DFT results

When In4As3P (space group No. 215) is calculated with GFN1-xTB (tight binding), the estimated Vickers hardness (empirical correlation) is 2.402 GPa, the isotropic aggregate VP is 3.794 km s⁻¹, the aggregate shear-wave velocity VS is 1.722 km s⁻¹ and the Debye temperature from elastic constants is 191.1 K.

Experiment gives GaP (F-43m) a Knoop hardness of 9.45 GPa (25 g load, varies by ±1550 MPa with indenter orientation), a longitudinal speed of sound of 6.32 km/s (298 K), a transverse speed of sound of 3.75 km/s and a Debye temperature of 445 K (zincblende). We ran GFN1-xTB (tight binding) on zinc-blende GaP (space group No. 216) and found that its estimated Vickers hardness (empirical correlation) is 5.935 GPa, its isotropic aggregate VP is 5.714 km s⁻¹, its aggregate shear-wave velocity VS is 3.255 km s⁻¹ and its Debye temperature from elastic constants is 381.3 K.

We ran PET-MAD-S 1.6 (machine-learned potential) on Al4PN3 (space group No. 215) and found that its estimated Vickers hardness (empirical correlation) is 15.27 GPa, its isotropic aggregate VP is 10.10 km s⁻¹, its aggregate shear-wave velocity VS is 5.826 km s⁻¹ and its Debye temperature from elastic constants is 827.5 K.

As measured, Si (Fd-3m) has a microindentation hardness of 11.27 GPa, a longitudinal speed of sound of 8600 m/s, a transverse speed of sound of 5.344 km/s (cubic, 0 K) and a Debye temperature of 645 K (compiled low-temperature limit). We ran PET-OMAD-S (machine-learned potential) on Si-I and found that its estimated Vickers hardness (empirical correlation) is 7.661 GPa, its isotropic aggregate VP is 8.176 km s⁻¹, its aggregate shear-wave velocity VS is 4.671 km s⁻¹ and its Debye temperature from elastic constants is 568.8 K.

Experimentally, Ge (Fd-3m) has a Knoop hardness of 780 kgf/mm² (diamond, 300 K), a longitudinal speed of sound of 5400 m/s, or 5.4 km/s, a transverse speed of sound of 3.1 km/s (293 K) and a Debye temperature of 360 K (3-layer polytype, calorimetric, fitted where Cm = half of 3R). When diamond-cubic Ge is calculated with GFN1-xTB (tight binding), the estimated Vickers hardness (empirical correlation) is 5.090 GPa, the isotropic aggregate VP is 4.808 km s⁻¹, the aggregate shear-wave velocity VS is 2.611 km s⁻¹ and the Debye temperature from elastic constants is 299.1 K.

Experimentally, AlP (F-43m) has a microindentation hardness of 5.5 GPa and a Debye temperature of 687 K (300 K). When zinc-blende AlP (space group No. 216) is calculated with PET-OMAD-S+D3(BJ) (machine-learned potential), the estimated Vickers hardness (empirical correlation) is 6.442 GPa, the isotropic aggregate VP is 7.744 km s⁻¹, the aggregate shear-wave velocity VS is 4.207 km s⁻¹ and the Debye temperature from elastic constants is 515.1 K.

When GaSb (F-43m) is measured, the Knoop hardness is 450 kgf/mm² (300 K), the longitudinal speed of sound is 4.26 km/s (298 K), the transverse speed of sound is 2.52 km/s and the Debye temperature is 265 K (bulk value). We ran DFT-PBE on zinc-blende GaSb (space group F-43m) and found that its estimated Vickers hardness (empirical correlation) is 4.262 GPa, its isotropic aggregate VP is 3.944 km s⁻¹, its aggregate shear-wave velocity VS is 2.308 km s⁻¹ and its Debye temperature from elastic constants is 245.2 K.

We ran DFT (LDA) on In4As3N (space group No. 215) (remark: doubtful: differences from other cells or methods may come from unequal k-meshes, smearings or other settings) and found that its estimated Vickers hardness (empirical correlation) is 3.996 GPa, its isotropic aggregate VP is 4.215 km s⁻¹, its aggregate shear-wave velocity VS is 2.094 km s⁻¹ and its Debye temperature from elastic constants is 242.5 K.

When Ga4SbAs3 (space group No. 215) is calculated with PET-OMat-S (machine-learned potential), the estimated Vickers hardness (empirical correlation) is 5.306 GPa, the isotropic aggregate VP is 4.441 km s⁻¹, the aggregate shear-wave velocity VS is 2.620 km s⁻¹ and the Debye temperature from elastic constants is 294.2 K.

We ran PET-OMat-S (machine-learned potential) on zinc-blende SnC and found that its estimated Vickers hardness (empirical correlation) is 13.23 GPa, its isotropic aggregate VP is 5.968 km s⁻¹, its aggregate shear-wave velocity VS is 3.639 km s⁻¹ and its Debye temperature from elastic constants is 470.9 K.

When In4PN3 (space group No. 215) is calculated with PET-OMAD-S (machine-learned potential), the estimated Vickers hardness (empirical correlation) is 5.847 GPa, the isotropic aggregate VP is 5.047 km s⁻¹, the aggregate shear-wave velocity VS is 2.491 km s⁻¹ and the Debye temperature from elastic constants is 319.4 K.

We ran GFN1-xTB (tight binding) on Sn7Si (space group No. 215) and found that its estimated Vickers hardness (empirical correlation) is 3.097 GPa, its isotropic aggregate VP is 4.004 km s⁻¹, its aggregate shear-wave velocity VS is 1.933 km s⁻¹ and its Debye temperature from elastic constants is 202.7 K.

In experiments on GaAs (F-43m), the Knoop hardness is 731 kgf/mm² (298 K), the longitudinal speed of sound is 5150 m/s, the transverse speed of sound is 3.35 km/s (300 K) and the Debye temperature is 344 K (cubic). When zinc-blende GaAs is calculated with GFN1-xTB (tight binding), the estimated Vickers hardness (empirical correlation) is 4.388 GPa, the isotropic aggregate VP is 4.360 km s⁻¹, the aggregate shear-wave velocity VS is 2.414 km s⁻¹ and the Debye temperature from elastic constants is 277.3 K.

When SnGe (space group F-43m) is calculated with DFT (LDA), the estimated Vickers hardness (empirical correlation) is 5.585 GPa, the isotropic aggregate VP is 4.245 km s⁻¹, the aggregate shear-wave velocity VS is 2.519 km s⁻¹ and the Debye temperature from elastic constants is 276.0 K.

In the lab, InAs (F-43m) shows a Knoop hardness of 4.22 GPa, a longitudinal speed of sound of 4.35 km/s, a transverse speed of sound of 2.35 km/s and a Debye temperature of 249 K (sphalerite, 0 K). When zinc-blende InAs (space group F-43m) is calculated with DFT-PBEsol, the estimated Vickers hardness (empirical correlation) is 4.007 GPa, the isotropic aggregate VP is 4.039 km s⁻¹, the aggregate shear-wave velocity VS is 2.182 km s⁻¹ and the Debye temperature from elastic constants is 238.0 K.

When InB3P4 (space group P-43m) is calculated with DFT (LDA) (remark: doubtful), the estimated Vickers hardness (empirical correlation) is 11.89 GPa, the isotropic aggregate VP is 7.734 km s⁻¹, the aggregate shear-wave velocity VS is 4.482 km s⁻¹ and the Debye temperature from elastic constants is 609.3 K.

We ran DFT (r2SCAN) on In4Sb3As (space group No. 215) and found that its estimated Vickers hardness (empirical correlation) is 3.424 GPa, its isotropic aggregate VP is 3.703 km s⁻¹, its aggregate shear-wave velocity VS is 2.018 km s⁻¹ and its Debye temperature from elastic constants is 207.8 K.

Measurements on InN (P63mc) find a Debye temperature of 660 K (298 K). Measurements on InN (wurtzite, P63mc) find a Knoop hardness of 1140 kgf/mm². When InN (space group No. 216) is calculated with DFT-PBE, the estimated Vickers hardness (empirical correlation) is 7.729 GPa, the isotropic aggregate VP is 5.342 km s⁻¹, the aggregate shear-wave velocity VS is 2.779 km s⁻¹ and the Debye temperature from elastic constants is 366.4 K.

In the lab, AlAs (F-43m) shows a longitudinal speed of sound of 5.7 km/s (approximate, derived from GaAs/AlAs superlattice line frequencies with elastic model, along growth axis, Raman folded acoustic phonons). In the lab, AlAs (cubic, F-43m) shows a Debye temperature of 417 K (300 K). In the lab, AlAs (zincblende, F-43m) shows a Vickers hardness of 5 GPa. When AlAs (space group No. 205) is calculated with PET-OMat-S+D3(BJ) (machine-learned potential), the estimated Vickers hardness (empirical correlation) is 5.793 GPa, the isotropic aggregate VP is 5.482 km s⁻¹, the aggregate shear-wave velocity VS is 3.072 km s⁻¹ and the Debye temperature from elastic constants is 370.1 K.

We ran DFT-PBEsol on InB3Sb4 (space group No. 215) (remark: doubtful) and found that its estimated Vickers hardness (empirical correlation) is 7.311 GPa, its isotropic aggregate VP is 4.859 km s⁻¹, its aggregate shear-wave velocity VS is 2.819 km s⁻¹ and its Debye temperature from elastic constants is 334.4 K.

When Sn4GeC3 (space group No. 215) is calculated with DFT-PBE, the estimated Vickers hardness (empirical correlation) is 8.202 GPa, the isotropic aggregate VP is 5.102 km s⁻¹, the aggregate shear-wave velocity VS is 2.951 km s⁻¹ and the Debye temperature from elastic constants is 362.8 K.

When Al2PAs (space group No. 198) is calculated with PET-OMAD-S (machine-learned potential), the estimated Vickers hardness (empirical correlation) is 6.156 GPa, the isotropic aggregate VP is 6.176 km s⁻¹, the aggregate shear-wave velocity VS is 3.485 km s⁻¹ and the Debye temperature from elastic constants is 426.8 K.

When Sn (Fd-3m) is measured, the Debye temperature is 210 K (gray, calorimetric, low-temperature limit). When Sn (I41/amd) is measured, the Vickers hardness is 5 kgf/mm², the longitudinal speed of sound is 3.32 km/s (polycrystal, 295 K) and the transverse speed of sound is 1670 m/s (298 K, rolled). We ran SevenNet-0 (machine-learned potential) on alpha-Sn (space group No. 227) and found that its estimated Vickers hardness (empirical correlation) is 1.795 GPa, its isotropic aggregate VP is 3.125 km s⁻¹, its aggregate shear-wave velocity VS is 1.487 km s⁻¹ and its Debye temperature from elastic constants is 149.9 K.

We ran DFT-PBEsol on In4SbP3 (space group P-43m) and found that its estimated Vickers hardness (empirical correlation) is 4.150 GPa, its isotropic aggregate VP is 4.330 km s⁻¹, its aggregate shear-wave velocity VS is 2.323 km s⁻¹ and its Debye temperature from elastic constants is 256.0 K.

When In3GaAs4 (space group No. 215) is calculated with revPBE+D3 (remark: doubtful), the estimated Vickers hardness (empirical correlation) is 2.856 GPa, the isotropic aggregate VP is 3.865 km s⁻¹, the aggregate shear-wave velocity VS is 1.887 km s⁻¹ and the Debye temperature from elastic constants is 208.1 K.

We ran GFN1-xTB (tight binding) on GaB3P4 (space group No. 215) and found that its estimated Vickers hardness (empirical correlation) is 11.88 GPa, its isotropic aggregate VP is 8.443 km s⁻¹, its aggregate shear-wave velocity VS is 4.952 km s⁻¹ and its Debye temperature from elastic constants is 668.4 K.

We ran SevenNet-0 (machine-learned potential) on In3GaSb4 (space group P-43m) and found that its estimated Vickers hardness (empirical correlation) is 1.887 GPa, its isotropic aggregate VP is 3.151 km s⁻¹, its aggregate shear-wave velocity VS is 1.527 km s⁻¹ and its Debye temperature from elastic constants is 156.3 K.

We ran GFN1-xTB (tight binding) on Sn5Ge3 (space group No. 215) and found that its estimated Vickers hardness (empirical correlation) is 3.170 GPa, its isotropic aggregate VP is 4.005 km s⁻¹, its aggregate shear-wave velocity VS is 1.921 km s⁻¹ and its Debye temperature from elastic constants is 207.8 K.

When Ga4N3P (space group P-43m) is calculated with PET-OMAD-S (machine-learned potential), the estimated Vickers hardness (empirical correlation) is 11.79 GPa, the isotropic aggregate VP is 6.694 km s⁻¹, the aggregate shear-wave velocity VS is 3.776 km s⁻¹ and the Debye temperature from elastic constants is 527.4 K.

Experimentally, C (Fd-3m) has a Knoop hardness of 8000 kgf/mm² (diamond, natural), a longitudinal speed of sound of 18 km/s (diamond, 293 K), a transverse speed of sound of 12.35 km/s (295 K, Voigt-Reuss-Hill average of measured elastic constants) and a Debye temperature of 1860 K (diamond). When C (space group No. 227) is calculated with MACE-MPA-0 (machine-learned potential), the estimated Vickers hardness (empirical correlation) is 60.59 GPa, the isotropic aggregate VP is 16.02 km s⁻¹, the aggregate shear-wave velocity VS is 10.73 km s⁻¹ and the Debye temperature from elastic constants is 1951 K.

When Ge3C5 (space group No. 215) is calculated with PET-OMat-S (machine-learned potential), the estimated Vickers hardness (empirical correlation) is 28.00 GPa, the isotropic aggregate VP is 8.972 km s⁻¹, the aggregate shear-wave velocity VS is 5.767 km s⁻¹ and the Debye temperature from elastic constants is 865.2 K.

When zinc-blende SiSn is calculated with PET-OMat-S (machine-learned potential), the estimated Vickers hardness (empirical correlation) is 5.516 GPa, the isotropic aggregate VP is 4.817 km s⁻¹, the aggregate shear-wave velocity VS is 2.896 km s⁻¹ and the Debye temperature from elastic constants is 314.1 K.